Calculated properties

Mo; DFT (PBEsol); volume per atom 15.3 Å³/atom; vs lab value: volume 15.57 Å³/atom (diffraction)
Mg3ZnO4 (Pmmm); DFT (PBEsol); volume per atom 9.4 Å³/atom
beta-Ge₃N₄ (P6₃/m); r2SCAN meta-GGA; volume per atom 12.3 Å³/atom
rock-salt SrO; WC; volume per atom 16.8 Å³/atom; vs lab value: volume 17.19 Å³/atom (298 K, diffraction)
Hf1 Si4 Ta1 Ti2 (Pmmm); PET-OMat-S (machine-learned potential); volume per atom 15.8 Å³/atom
Ge1 Mg1 O6 Si1 Zn1 (R3); DFT (PBE); volume per atom 9.8 Å³/atom
CuAu-ordered Al₀.₅Ga₀.₅N; SevenNet-l3i5+D3(BJ) (machine-learned potential); volume per atom 10.9 Å³/atom
ordered Si₀.₃₇₅Ge₀.₆₂₅ (P4̄3m); GFN1-xTB (tight binding); volume per atom 23.4 Å³/atom
Ga1 Sb1; DFT (PBEsol); volume per atom 28.6 Å³/atom
ordered Sn₀.₅Ge₀.₅ (Pmma); DFT-LDA; volume per atom 27.3 Å³/atom
Ag1 F6 Pd1 Rb2 (I4/mmm); PET-MAD-S 1.6 (machine-learned potential); volume per atom 16.2 Å³/atom
Ge1 Sb2 Se5 Sn1 (Cm); DFT (PBE); volume per atom 28.6 Å³/atom
Cl6 Cs2 Hf1 (Fm3̄m); DFT (PBEsol); volume per atom 30.4 Å³/atom
Ga4PN2As (Amm2); MACE-MPA-0 (machine-learned potential); volume per atom 16.6 Å³/atom
Br1 Cr1 S1 (Pmmn); r2SCAN+rVV10; volume per atom 22.2 Å³/atom
MnBiSbTe4 (R3m); DFT-LDA; volume per atom 29.5 Å³/atom
Mg4AsCl5 (P-62m); PET-OMAD-S+D3(BJ) (machine-learned potential); volume per atom 23.9 Å³/atom
MgNi2AgGe2 (Pmn21); DFT (PBE); volume per atom 15.3 Å³/atom
O4 Ti1 V1 (Cmmm); DFT (PBE); volume per atom 10.4 Å³/atom
TaWS4 (Cm); optB88-vdW; volume per atom 18.9 Å³/atom
L12 Ag₃In; DFT (PBE); volume per atom 19.0 Å³/atom; vs lab value: volume 17.79 Å³/atom (diffraction)
Al8 As3 P1 Sb4 (I4̄m2); DFT (PBE); volume per atom 26.5 Å³/atom
In5NP3As (Imm2); DFT (PBEsol); volume per atom 23.6 Å³/atom
IrO2 (P42/mnm); SevenNet-0 (machine-learned potential); volume per atom 11.0 Å³/atom; vs lab value: volume 10.68 Å³/atom (diffraction)